compound	space group	case	functional	remark	result	expt.
Mg2LaNbO6	R3	-	r2SCAN	-	formation energy -3.15 eV per atom	-
cassiterite (SnO2)	-	uniaxially strained by +3.6% along [001]	r2SCAN	-	lattice constant a 4.708 Å; lattice constant c 3.323 Å; density 6.796 g/cm³; mean distance to the nearest neighbour 2.044 Å; shortest distance from O to its first shell of neighbours 2.044 Å; longest distance from O to its first shell of neighbours 2.101 Å	unstrained SnO2 (P42/mnm): density = 6.95 g/cm³ (298 K); unstrained SnO2 (rutile, P42/mnm): a = 4.738, c = 3.188 Å (299 K, X-ray diffraction)
γ-TiCu	P4/nmm	biaxial ε∥ = +3%, (110) plane	SevenNet-l3i5 (machine-learned potential)	without LO-TO splitting	highest zone-center phonon 277 cm⁻¹	-
Lu5C	R-3m	-	PBEsol	-	lowest optical phonon at the zone centre (negative if imaginary) 23.58 cm⁻¹	-
ordered RbVBr2.5Cl0.5	Amm2	-	r2SCAN	not the ground state	theoretical band gap 1.65 eV	-
ordered Mg0.2Zn0.8Se	R3m	-	PBEsol	-	formation energy -0.77 eV per atom	-
ordered SnSe1.5S0.5	C2	-	TASK	-	electron effective mass 0.50 electron masses	-
Y2O2S	P63/mmc	-	PBEsol	-	volume 16.1 Å³ per atom	-
LaPO4	I41/a	-	HSE06	-	bulk modulus 145 GPa	LaPO4 (P21/c): bulk modulus = 117 GPa (polycrystal)
Ga4Al3N5As2	Cm	-	PET-MAD-S 1.6 (machine-learned potential)	-	bulk modulus 136 GPa	-
In3BN2P2	P-4m2	-0.75% biaxial strain in the (001) plane	r2SCAN	-	volume 16.6 Å³ per atom	-
Ti3Sb	Pm-3n	-	HSE06	without LO-TO splitting	highest zone-center phonon 342 cm⁻¹	-
CaMgSi2Al	I-4m2	-	HSE06	-	density of states within about 0.2 eV of the Fermi level 0.317 states/eV per atom	-
HfTiMoCu	P4mm	in the HfTiMoPd lattice	PBEsol	without LO-TO splitting	highest zone-center phonon 258 cm⁻¹	-
ordered Rb0.5K0.5LiSe	P4mm	+3% (110) biaxial strain, out-of-plane dimension fixed	LDA	-	energy relative to the unstrained cell 8.366 meV/atom; mean in-plane stress, positive in tension 1.740 GPa	-
Hf3C2N	P-3m1	-	vdW-DF-C09	-	density of states within about 0.2 eV of the Fermi level 0.159 states/eV per atom	-